According to r2SCAN+D3(BJ), an isolated sheet of ordered InTe0.5Se0.5 (R3m, No. 160) (3 layers thick) (remark: doubtful) has a VBM depth below vacuum of 5.02 eV. In experiments on ZnTe (P63mc), the band gap is 2.3 eV (nanostructure, micro-photoluminescence of single nanowires at room temperature). At the HSE06@PBE level, the (10-10) surface plane of wurtzite ZnTe (7.4 Å thick film) shows a calculated minimum direct band gap of 2.617 eV.